V4TiSi3 (I4/mcm) was studied in r2SCAN, where its volume equals 13 A^3/atom.
Within MACE-MPA-0 (machine-learned potential), Al4Cu2CoIr (Cmm2) is found to have a softest optical mode frequency at q = 0 (negative if unstable) of 104.4 cm^-1.
CuK5Sb2 (R-3m) (+2.4% (0001) biaxial strain) was studied in r2SCAN+D3(BJ)-ATM (remark: without LO-TO splitting), where its maximum zone-center phonon frequency (no LO-TO splitting) equals 247 cm^-1.
ZnHgCl4 (P-4m2) was studied in PBE+D3(BJ), where its average electron effective mass equals 0.49 m0.
Within PBE, Pd3Fe (P4/mmm) (remark: not the ground state) is found to have a crystallographic density D_x of 10.59 g/cm3, a mean nearest-neighbor separation of 2.745 Å, a unit-cell parameter a of 3.902 Å, a lattice parameter c of 3.863 Å and a mean Pd-site bond distance (CN = 12) of 2.750 Å.
Hg4SSe2Te (Amm2) was studied in Stillinger-Weber (force field), where its G_Hill equals 18.04 GPa, its polycrystalline Young's modulus (Hill) equals 48.50 GPa, its ν (Hill average) equals 0.344, its polycrystalline longitudinal sound velocity equals 3.059 km/s, its transverse wave speed c_T in a polycrystalline solid equals 1.490 km/s and its elastic-constant Debye temperature T_D equals 162.9 K.
SnS2 (I-42d) (-1.5% biaxial strain in the (100) plane) was studied in HSE06@PBE, where its calculated energy band gap equals 2.6 eV. When unstrained SnS2 (2H, P-3m1) is measured, the band gap is 2.2 eV (indirect).
Within rev-vdW-DF2, SnMgO2 (P4mm) (using the CdSnO2 cell parameters) (remark: doubtful) is found to have a harmonic mean of the directional hole effective masses of 1.156 m0.
Within PET-OMat-S (machine-learned potential), Pd3Pt3Fe2 (P4mm) is found to have a volume of 15 A^3/atom.
Within HSE06@PBE, an isolated sheet of Sn3CdO4 (in-plane uniaxial ε = +2%, ⊥ shortest lattice translation) (remark: doubtful) is found to have an ionisation energy of 5.1 eV.
Al2GaAs3 (Imm2) was studied in PET-OMat-S (machine-learned potential), where its volume equals 24 A^3/atom.
LiAu3O2 (R-3m) was studied in LDA, where its volume equals 15 A^3/atom.
NbTaC (P-3m1) (+0.75% (11-20) biaxial strain) was studied in PET-OMat-S (machine-learned potential) (remark: without LO-TO splitting), where its maximum zone-center phonon frequency (no LO-TO splitting) equals 629 cm^-1.
Within PBE, rock-salt NaBr (Fm-3m) (+4.5% biaxial strain in the (001) plane) is found to have a calculated lowest direct band-gap energy E_dir of 3.997 eV. Experimentally, unstrained NaBr (NaCl structure, Fm-3m) has a band gap of 7.5 eV (approximate value).
ordered Si0.5Ge0.5 (P3m1) (under an applied pressure of 1 GPa) was studied in GLLB-SC, where its average electron effective mass equals 0.27 m0.
ZrSi2O6 (C222) was studied in PBEsol, where its calculated energy band gap equals 5.1 eV.
Within PBE, Pd2EuAs2 (P4/mmm) is found to have a crystallographic density D_x of 8.589 g/cm3, a mean nearest-neighbor separation of 2.717 Å, a unit-cell parameter a of 4.247 Å, a lattice parameter c of 5.517 Å and a mean Eu-site bond distance (CN = 16) of 3.376 Å.
Within PBE, In4AlN5 (R3m) is found to have a volume of 15 A^3/atom.
Within GW (G0W0@PBE), TiHfSrBaO6 (Pmmm) is found to have a calculated energy band gap of 4.0 eV.
Within PBE, YAlO3 (yttrium orthoaluminate) (R-3c) is found to have a calculated lowest direct band-gap energy E_dir of 5.160 eV.
Within PET-OMAD-S (machine-learned potential), Ti3CN2 (C2/m) is found to have a volume of 9 A^3/atom.
Within PBE, Zn2CdMgO4 (P1) (P1 chemical order, 60% hetero-pairs) is found to have a ΔE relative to the Cm configuration of -10.69 meV/atom.
Within MEAM (force field), Ni3Co4Mn (P-4m2) is found to have a volume of 11 A^3/atom.
GaIn2P2As (P3m1) was studied in PET-OMat-S (machine-learned potential), where its volume equals 26 A^3/atom.
ZrSiO4 (zirconium silicate) (F-43m) (using the TiSiO4 cell parameters) was studied in PBEsol (remark: doubtful; without LO-TO splitting), where its maximum zone-center phonon frequency (no LO-TO splitting) equals 1227 cm^-1. Measurements on unstrained ZrSiO4 (zircon, tetragonal, I41/amd) find a highest zone-centre phonon of 1008 cm⁻¹ (Raman spectroscopy).
Hf2Mg3O7 (Cmc21) was studied in PBE0, where its calculated lowest direct band-gap energy E_dir equals 6.949 eV.
ordered Ta0.5Nb0.5N (Pm) (-2% strain applied along the [100] axis) was studied in PET-OMat-S (machine-learned potential), where its volume equals 12 A^3/atom.
wurtzite lithium chloride was studied in PBEsol, where its G_Hill equals 7.36 GPa, its polycrystalline Young's modulus (Hill) equals 20.18 GPa, its elastic stiffness c11 equals 36.43 GPa, its elastic stiffness c12 equals 22.59 GPa and its elastic stiffness c13 equals 20.89 GPa. Experimentally, LiCl (NaCl structure, Fm-3m) has a Young's modulus of 47.97 GPa (polycrystal, 298 K, Voigt-Reuss-Hill average of single-crystal constants, from single-crystal elastic constants). Experimentally, LiCl (rock salt, Fm-3m) has a shear modulus of 19.26 GPa (295 K, Hill average of measured single-crystal constants, ultrasonic pulse).
Bi2Ba2O2Se3 (C2/m) was studied in PBEsol (remark: doubtful), where its harmonic mean of the directional hole effective masses equals 0.561 m0.
Within r2SCAN, ordered Hf0.25Ti0.75Si (Pm) is found to have a volume of 15 A^3/atom.
Mo2W2SeTe7 (Pm) was studied in LDA, where its calculated lowest direct band-gap energy E_dir equals 0.774 eV.
Within PBEsol, ZrHf4CN4 (Imm2) is found to have a volume of 12 A^3/atom.